1. rutile titanium(IV) oxide: revPBE volume 11 Å³ per atom [experiment: volume 10.39 Å³/atom (300 K, diffraction)]
2. spinel CdAl2S4 in Fd-3m: PBEsol static permittivity 11
3. ordered In$_{0.5}$Al$_{1.5}$O$_{3}$ in R3: PBEsol mean electron mass 0.36 electron masses
4. ordered Mg$_{0.25}$Zn$_{0.75}$O in Pmm2, -0.8% [100] uniaxial strain: PBE+U volume 11 Å³ per atom
5. VTiSi in F-43m: r2SCAN (remark: doubtful: the cell is unstable against strain in DFT) elastic constant C11 83.46 GPa, elastic constant C12 84.40 GPa, elastic constant C44 30.61 GPa
6. S1 Se1 Ta1 in P6$_{3}$mc: rev-vdW-DF2 density of states within about 0.2 eV of the Fermi level 0.805 states/eV per atom
7. Na2 O2 Pt1 in Immm, under biaxial strain of -1.2% in the (001) plane: PBE mean electron mass 0.85 electron masses
8. Sb in Pm-3m, at 6 GPa: PBEsol volume 26 Å³ per atom [experiment: Sb (Pm-3m) at ambient pressure: volume 31.55 Å³/atom (diffraction)]